Calculated properties

## CoTaO3 in No. 148, at the lattice parameters of CoVO3
DFT-HSE06 results
largest on-site spin moment: 2.254 Bohr magnetons

## cubic BaF2 in Fm-3m, -1.6% biaxial strain in the (110) plane
PET-OMat-S (machine-learned potential) results
atomic volume: 20.3 Å³/atom
measured: unstrained BaF2 (Fm-3m): volume = 19.86 Å³/atom (diffraction)

## SrInAlTe4 in No. 125
DFT-r2SCAN results
mh* (harmonic average over directions): 0.609 mₑ

## CsRbSe in No. 129
PET-OMAD-S (machine-learned potential) results
lowest zone-center optical phonon frequency (negative if imaginary): 29.34 cm^-1

## aluminum monosulfide (AlS) in No. 194
HSE06+D3 results
calculated smallest valence-to-conduction band gap at the same k-point: 3.265 eV

## BaCaNb2O6 in No. 225, at p = 7.5 GPa
DFT-HSE06 results
density of states within about 0.2 eV of the Fermi energy: 0.195 states/eV per atom

## RuCu5 in No. 65
MACE-MPA-0 (machine-learned potential) results
E_form: 0.18 eV per atom

## Sr2AuP in No. 225
SOGGA11 results
mh* (harmonic average over directions): 0.173 mₑ
isotropic shear modulus μ (Hill approximation): 24.69 GPa
VRH-averaged elastic modulus E: 60.72 GPa
C11: 90.37 GPa
C12: 10.94 GPa